In experiments on In (I4/mmm), the volume is 25.49 Å³/atom (diffraction). Calculations on fcc In with r²SCAN yield an average volume per atom of 26.3 Å^3/atom.
Calculations on GeBi2Se4 in R3m with rev-vdW-DF2 yield a calculated band gap of 0.30 eV.
With PBE, we obtain for a sheet of W2Se3S in Cm (2 layers) (remark: doubtful) a valence band maximum below the vacuum level of 4.68 eV.
With PBE, we obtain for the ordered Ge$_{1.5}$Si$_{1.5}$C (11$\bar{2}$0) surface in P3m1 (film thickness 6.7 Å) a calculated band gap of 0.00 eV.